Calculated properties

At the r²SCAN+rVV10 level, the (110) surface plane of zinc blende ScN (space group F-43m) (8.6 Å film) shows a calculated direct gap E_g,dir of 2.045 eV. Experimentally, bulk ScN (rock-salt, Fm-3m) has a smallest direct gap of 2.1 eV.

At the vdW-DF-cx level, a 2D sheet of α-SnO (3 layers) shows a calculated direct gap E_g,dir of 1.851 eV. In the lab, bulk SnO (P4/nmm) shows a smallest direct gap of 2.27 eV.

At the HSE06@PBE level, a 2D sheet of InGaSSe (space group R3m) (2 layers) shows a calculated direct gap E_g,dir of 2.011 eV.

According to PBE0@PBE, B1 AlN has a calculated direct gap E_g,dir of 7.827 eV. As measured, AlN (F-43m) has a smallest direct gap of 5.93 eV (film, spectroscopic ellipsometry).

At the HSE06@PBE level, the (11-20) surface plane of ordered Hg0.5Zn0.5S (space group P3m1) (3.9 Å film) shows a calculated direct gap E_g,dir of 3.240 eV.

At the LDA level, the (100) surface plane of Si3CGe2 (space group I-4m2) (3.6 Å film) (remark: doubtful: the gap is so narrow that the bands may be crossed or inverted) shows a calculated direct gap E_g,dir of 0.094 eV.

At the MS2 level, BN (space group P-6m2) shows a calculated direct gap E_g,dir of 4.896 eV. In experiments on BN (hexagonal (layered), P63/mmc), the smallest direct gap is 6.42 eV (film, 300 K, photocurrent excitation spectroscopy).

At the HSE06@PBE level, the (010) surface of KAgO2 (space group P21/c) (3.7 Å film) shows a calculated direct gap E_g,dir of 3.312 eV.

According to AM05, the (100) surface plane of ferroelectric orthorhombic HfO2 (10.4 Å film) has a calculated direct gap E_g,dir of 4.125 eV. Experimentally, bulk HfO2 (phase not stated) has a smallest direct gap of 5.9 eV.

At the PBE level, the (11-20) surface plane of Al2CS (space group P3m1) (8.6 Å film) shows a calculated direct gap E_g,dir of 1.374 eV.

According to HSE06@PBE, the (11-20) surface of InGaN2 (space group R3m) (5.1 Å film) has a calculated direct gap E_g,dir of 1.512 eV. In the lab, In0.5Ga0.5N (alloy, wurtzite, P63mc) shows a band gap of 1.75 eV (film, 295 K, optical absorption).

At the r2SCAN level, the (110) surface plane of Li2ClF (space group P4/mmm) (7.1 Å film) shows a calculated direct gap E_g,dir of 7.005 eV.

At the PBE0@PBE level, In3Se2S (space group Cm) shows a calculated direct gap E_g,dir of 1.650 eV.

At the PBE level, a sheet of SnSb2Te4 (space group R-3m) (1 layer) shows a calculated direct gap E_g,dir of 0.832 eV.

According to PBEsol, the (100) surface plane of matlockite (PbFCl) (4.1 Å film) has a calculated direct gap E_g,dir of 3.817 eV. When bulk PbFCl (P4/nmm) is measured, the band gap is 5.2 eV (single crystal, reflection spectroscopy).

According to RPBE, the (010) surface of PbSO3 (space group P21/m) (10.6 Å film) has a calculated direct gap E_g,dir of 3.213 eV.

At the PBE0@PBE level, InGa2Al2As5 (space group Cm) shows a calculated direct gap E_g,dir of 1.807 eV.

At the AM05 level, a (11-20) film of CdSiP2 (about 8 Å thick (on the ordered crystal's own axes)) shows a calculated direct gap E_g,dir of 0.708 eV.

According to PBE+D3(BJ), a 2D sheet of Hg2GeO4 (space group Fddd) (2 layers) has a calculated direct gap E_g,dir of 2.703 eV.

According to PBE0@PBE, ordered Bi2S1.5Se1.5 (space group C2/m) has a calculated direct gap E_g,dir of 1.258 eV.

At the TPSS level, the (11-20) surface plane of ordered CdSe0.5Te0.5 (space group P3m1) (4.4 Å film) shows a calculated direct gap E_g,dir of 2.377 eV.

At the HSE06@PBE level, a 2D sheet of CdBiO2Cl (space group P21/m) (1 layer) shows a calculated direct gap E_g,dir of 4.354 eV.

At the HSEsol level, Janus SnSSe shows a calculated direct gap E_g,dir of 1.978 eV.

At the HSE06@PBE level, the (010) surface plane of SiGe2N4 (space group P21/m) (7.6 Å film) shows a calculated direct gap E_g,dir of 2.262 eV.

According to HSE06@PBE, β-GaAlO3 (space group C2/m) has a calculated direct gap E_g,dir of 5.059 eV. When GaAlO3 (alloy, R-3c) is measured, the band gap is 6.45 eV (film, XPS energy-loss onset).

According to PBE0@PBE, the (0001) surface plane of SnO2 (space group P3121) (10.4 Å film) has a calculated direct gap E_g,dir of 4.076 eV. In the lab, bulk SnO2 (tetragonal, P42/mnm) shows a band gap of 3.6 eV.

At the PBE0@PBE level, a 2D sheet of HfSSe (space group Cm) (1 layer) shows a calculated direct gap E_g,dir of 2.389 eV.

According to HSE06@PBE, a 2D sheet of SnGeBi4Te8 (space group C2/m) (2 layers) has a calculated direct gap E_g,dir of 0.872 eV.

At the HSE06 level, the (11-20) surface of K2PtSi2 (space group P-3m1) (11.5 Å film) (remark: doubtful: the cells may differ in a second way, such as a distortion that only some of them made, so their differences needn't come from the stated change) shows a calculated direct gap E_g,dir of 0.211 eV.

At the PBEsol level, the (010) surface plane of GeSi2N4 (space group P21/m) (4.5 Å film) shows a calculated direct gap E_g,dir of 0.799 eV.

At the HSE06 level, a sheet of 4H-SnSe2 (space group P63mc) (3 layers) shows a calculated direct gap E_g,dir of 1.401 eV. Experimentally, bulk SnSe2 (CdI2 type, P-3m1) has a smallest direct gap of 1.62 eV (single crystal, 300 K, forbidden direct transitions, optical absorption edge).

At the PBE level, the (100) surface plane of MgSiO3 (space group C2/m) (20.7 Å film) shows a calculated direct gap E_g,dir of 3.326 eV. In experiments on bulk MgSiO3 (enstatite, Pbca), the band gap is 8.8 eV (300 K, normal-incidence specular reflectance).